Q: What does DFT (r2SCAN) give for a (11-20) slab of hexagonal NbCrC2 (space group P-6m2) (7.3-Å-thick slab) (remark: doubtful: it includes the strain energy of another functional's geometry)?
A: The surface energy is 2.75 J/m2.

Q: What does MACE-MPA-0 (machine-learned potential) give for a neutral N vacancy defect (Vac_N) (next to 2 Ge and 1 Si) in rhombohedral Ge3Si3N8 (space group R3) (28-atom supercell, elemental reference states)?
A: The formation energy is 2.42 eV.

Task: estimate the DFT (r2SCAN) result for the neutral H interstitial (H_i) in monoclinic Nb3TaPN3 (space group Pm) (simulation box of 32 atoms) (remark: doubtful: the average over energy may be far from the value at the Fermi level itself, and can even change the other way).
Answer: density of states within about 0.4 eV of the Fermi level 0.123 states/eV per atom

Q: What does PBEsol+D3(BJ) give for a Cl-for-S substitution (Cl_S) (site 1 of 2) in orthorhombic Sn2S3Te (space group Ima2) (1 of 12 replaced) (remark: doubtful: it includes the strain energy of another functional's geometry)?
A: The substitution energy is -0.64 eV.

Q: What does DFT (PBE) give for a (10-10) slab of WZ indium arsenide (3.8-Å-thick slab)?
A: The electron affinity is 3.75 eV.
When InAs (cubic, F-43m) is measured, the electron affinity is 4.9 eV.

Task: estimate the DFT (PBE) result for B substituting for C in MgC2 (space group I4/mmm) (1 in 16).
Answer: lattice constant a 3.577 Å, lattice constant c 5.717 Å, mean distance from the doped site to its nearest neighbour 1.375 Å and change in volume per atom -2.205 %

Q: What does DFT (PBE) give for a neutral O vacancy defect (Vac_O) in trigonal MoSnCdO6 (space group P312) (simulation box of 27 atoms) (remark: doubtful: the moment doesn't fit the electron count, so bands are partly filled on this k-mesh)?
A: The net spin moment of the cell is 0.612 μB and the largest spin moment on one atom is 0.230 μB.

Q: What does PET-OMAD-S (machine-learned potential) give for rhombohedral Ge2Si3C3Sn2 (space group R3m)?
A: The volume is 16.6 Å³/atom.

Task: estimate the RPBE result for a (100)-cut slab of WP (tungsten phosphide) (about 8 Å thick, with bismuth in place of the outermost phosphorus).
Answer: work function 4.25 eV

Q: What does DFT (PBEsol) give for a (11-20) slab of rhombohedral AgAu (space group R-3m) (8.8-Å-thick slab) (remark: doubtful: it includes the strain energy of another functional's geometry)?
A: The surface energy is 1.19 J/m2.

Q: What does DFT (PBE) give for a neutral Co antisite on the Ni site (Co_Ni) in orthorhombic NiCo2Si6 (space group Immm) (36-atom supercell, elemental reference states)?
A: The formation energy is -0.09 eV.

Q: What does DFT (PBE) give for a Ge-for-Bi substitution (Ge_Bi) (site 3 of 3) in rhombohedral AlBi3O6 (space group R3) (1 of 9 replaced)?
A: The net spin moment of the cell is 1 μB and the largest spin moment on one atom is 0.277 μB.

Task: estimate the rVV10 result for trigonal MoWSTe3 (space group P3m1).
Answer: lattice constant a 3.492 Å and lattice constant c 13.82 Å

Q: What does DFT (PBE) give for a neutral Nb antisite on the Ta site (Nb_Ta) (site 1 of 2) in monoclinic VNbTa2O10 (space group Pm) (28-atom supercell, elemental reference states) (remark: doubtful: it includes the strain energy of another functional's geometry)?
A: The formation energy is 0.57 eV.

Task: estimate the DFT (PBE) result for a neutral Al antisite on the P site (Al_P) in monoclinic Al2NP (space group Cm) ((10-10) biaxial strain ε = -2.25% (indexed on the ordered crystal's axes), 32 atoms per cell, elemental reference states).
Answer: formation energy 2.09 eV

Task: estimate the DFT (PBE) result for a neutral Sn vacancy in Mg2SnGeO6 (space group R3) (40-atom cell, from the pure elements) (remark: doubtful).
Answer: formation energy 9.61 eV

Task: estimate the DFT (PBEsol) result for trigonal Al5Ga3P8 (space group P3m1).
Answer: calculated widest gap near the Fermi level 1.552 eV and calculated gap between filled and empty levels 1.552 eV

Task: estimate the PET-OMat-S (machine-learned potential) result for the (111) surface of VPt3 (space group Pm-3m) (9.1 Å film).
Answer: surface energy 1.56 J/m2

Q: What does LAK give for the (001) surface of Al4GeO8 (space group C2/m) (15.2 Å film)?
A: The ionization energy is 6.90 eV.

Q: What does HSE06@PBE give for fluorite CdF2 (space group Fm-3m)?
A: The calculated band gap is 4.92 eV.
Measurements on CdF2 (Fm-3m) find a band gap of 7.8 eV (an indirect gap, at an unstated temperature).

Q: What does DFT (PBEsol) give for a (0 0 1) slab of monoclinic OsSbS (space group P2_1/c) (5.8-Å-thick slab)?
A: The mean distance to the nearest neighbour is 2.363 Å, the distance between the film's outermost nuclei is 3.946 Å and the shortest distance between two atoms is 2.258 Å.

Q: What does DFT-LDA give for a Ti-for-Al substitution (Ti_Al) in rhombohedral AlInSc2O6 (space group R3) (1 of 4 replaced)?
A: The net spin moment of the cell is 0.926 μB and the largest spin moment on one atom is 0.446 μB.

Q: What does vdW-DF give for a (1 1 1) slab of L12 NiFe3 (6.0-Å-thick slab)?
A: The calculated band gap is 0.00 eV.

Q: What does HSE06@PBE give for rhombohedral NbTaLi2O6 (space group R3)?
A: The calculated band gap is 6.06 eV.

Q: What does MACE-MPA-0 (machine-learned potential) give for a (1 0 0) slab of orthorhombic NaBiS2 (sodium bismuth sulfide) (space group Fdd2) (10.2-Å-thick slab)?
A: The surface energy is 0.47 J/m2.

Task: estimate the DFT (PBEsol) result for CrB-type strontium monosilicide (space group Cmcm) (remark: doubtful: it includes the strain energy of another functional's geometry).
Answer: formation energy -0.51 eV/atom
As measured, it has a formation enthalpy of -103.4 kJ/mol (powder, 298 K, Knudsen effusion mass spectrometry and weight loss).

Q: What does PET-OMAD-S (machine-learned potential) give for an isolated sheet of hexagonal NbSSe (space group P6_3mc) (1L) (remark: doubtful: it includes the strain energy of another functional's geometry)?
A: The formation energy is -0.99 eV/atom.

Q: What does hybrid DFT (HSE06) give for an isolated sheet of rhombohedral Sb2Se2Te (space group R3m) (number of layers: 3) (remark: doubtful)?
A: The electron affinity is 4.13 eV.

Task: estimate the hybrid DFT (HSE06) result for arsenopyrite-type FeSbS.
Answer: calculated band gap 1.40 eV

Task: estimate the rev-vdW-DF2 result for a Bi-for-Sn substitution (Bi_Sn) (next to 4 Ge) in rhombohedral Sn2Ge5Si (space group R3m) (Bi doping level: 25%).
Answer: density of states within about 0.4 eV of the Fermi level 0.230 states/eV per atom

Q: What does DFT-LDA give for a (10-10) slab of hexagonal Ga2Ca (space group P6_3/mmc) (3.9-Å-thick slab)?
A: The surface energy is 1.30 J/m2.

Task: estimate the DFT-LDA result for trigonal NbSiC2 (space group P3m1).
Answer: lattice constant a 3.174 Å and lattice constant c 10.84 Å